{"formula": "K2HgO2", "sg": "I4/mmm, No. 139", "case": "(100) slab, 5.8 Å film", "xc": "HSE06@PBE", "theoretical direct gap Eg,dir [eV]": 1.916}
{"formula": "InGaAs2", "sg": "P3m1, No. 156", "case": "neutral v_As defect (site 3 of 6), 48-atom cell", "xc": "HSE06", "remark": "doubtful", "net spin magnetisation per cell [μB]": 0.469, "maximum spin magnetic moment on a single atom [μB]": 0.025}
{"formula": "W2Mo", "sg": "P-3m1, No. 164", "case": "(10-10) slab, 15.4 Å film", "xc": "PET-OMAD-S (machine-learned potential)", "surface energy [J/m2]": 3.61}
{"formula": "WRuIr2O8", "sg": "Pmmm, No. 47", "case": "neutral v_O defect (next to 2 Ir and 1 Ru), 24-atom cell", "xc": "PBE", "mean radial displacement of the defect's first coordination shell (positive outward) [Å]": -0.032, "displacement d_max of the most displaced host atom [Å]": 0.102}
{"formula": "PtPdSi2", "sg": "Pm, No. 6", "xc": "PET-OMat-S (machine-learned potential)", "average volume per atom [Å³/atom]": 15.2}
{"formula": "Ge3Si", "sg": "P3m1, No. 156", "case": "As_Si defect (site 2 of 2), 1 in 8", "xc": "PBEsol", "substitution energy E_sub [eV]": 0.27}
{"formula": "PAsO4", "sg": "Pnma", "case": "sheet, 3 layers", "xc": "PBE+D3(BJ)", "EA [eV]": 4.62}
{"formula": "WMoS3Te", "sg": "Pm, No. 6", "case": "isolated sheet, 1 layer", "xc": "r²SCAN+D3(BJ)", "average nearest-neighbor distance [Å]": 2.448, "thickness excluding van der Waals radii [Å]": 3.485, "a [Å]": 3.266, "length of lattice vector b [Å]": 5.611}
{"formula": "Ge5SiAsP5", "sg": "Cm, No. 8", "xc": "HSE06@PBE", "theoretical direct gap Eg,dir [eV]": 0.809}
{"formula": "Ni2Cu3", "sg": "R-3m, No. 166", "case": "(10-11) slab, 4.3 Å film", "xc": "r2SCAN", "theoretical VBM–CBM gap [eV]": 0.00}
{"formula": "copper diphosphide", "sg": "P21/c, No. 14", "case": "neutral v_P defect (5-fold site), 24-atom cell, P-rich", "xc": "PET-OMat-S+D3(BJ) (machine-learned potential)", "energy of formation [eV]": 2.42}
{"formula": "ZrTiSi2", "sg": "Pmn21, No. 31", "case": "(100) slab, 3.7 Å film", "xc": "PBE", "work function φ [eV]": 4.01}
{"formula": "PtSSe", "sg": "C2/m, No. 12", "case": "isolated sheet, 1 layer", "xc": "optB86b-vdW", "EA [eV]": 4.60}
{"formula": "GaAlN2", "sg": "C222, No. 21", "case": "Cd_Al defect, under -1.5% of biaxial strain in the (110) plane ({100} on the underlying cubic axes), 1 in 8", "xc": "PBEsol", "remark": "doubtful: the moment doesn't fit the electron count, so bands are partly filled on this k-mesh", "net spin magnetisation per cell [μB]": 0.587, "maximum spin magnetic moment on a single atom [μB]": 0.066}
{"formula": "Li2CaGeO4", "sg": "I-42m", "xc": "PBEsol", "theoretical direct gap Eg,dir [eV]": 4.360}
{"formula": "CoWP", "sg": "Pnma, No. 62", "case": "(001) slab, 10.0 Å film", "xc": "vdW-DF", "remark": "doubtful: the average over energy may be far from the value at the Fermi level itself, and can even change the other way", "D(E) averaged from about 0.2 eV below to about 0.2 eV above EF [states/eV per atom]": 0.614}
{"formula": "MgAl", "sg": "R-3m, No. 166", "xc": "PET-OMat-S (machine-learned potential)", "enthalpy of formation [eV/atom]": 0.04}
{"formula": "Hf2ZrC3", "sg": "Immm, No. 71", "case": "(001) slab, 4.9 Å film", "xc": "LDA", "surface energy [J/m2]": 4.18}
{"formula": "WIrO4", "sg": "Cmmm", "xc": "PBEsol", "a [Å]": 6.540, "length of lattice vector b [Å]": 6.687, "lattice parameter c [Å]": 3.016, "density ρ [g/cc]": 11.08, "average nearest-neighbor distance [Å]": 1.970, "minimum atomic pair distance r_min [Å]": 1.929}
{"formula": "alpha-quartz silicon(IV) oxide", "sg": "P3221, No. 154", "case": "(0001) slab, 9.2 Å film", "xc": "PBEsol", "VBM depth below vacuum [eV]": 8.41, "experiment": "SiO2 (amorphous): ionisation energy = 9.4 eV"}
{"formula": "Zn3CdSe4", "sg": "I-42m, No. 121", "xc": "HSE06", "theoretical VBM–CBM gap [eV]": 2.14, "experiment": "Zn3CdSe4 (alloy, F-43m): band gap = 2.46 eV (film, 15 K, photoluminescence)"}
{"formula": "ZrGeTe4", "sg": "Cmc21, No. 36", "case": "(110) slab, 3.8 Å film", "xc": "PBE", "EA [eV]": 3.83}
{"formula": "B4PN3", "sg": "P-43m, No. 215", "xc": "PW91", "hole conductivity effective mass (directional harmonic mean) [m_e]": 0.430}
{"formula": "chalcopyrite AgGaS2", "sg": "I-42d", "xc": "PBE0@PBE", "theoretical direct gap Eg,dir [eV]": 2.941, "experiment": "band gap = 2.7 eV (77 K, photoluminescence excitation)"}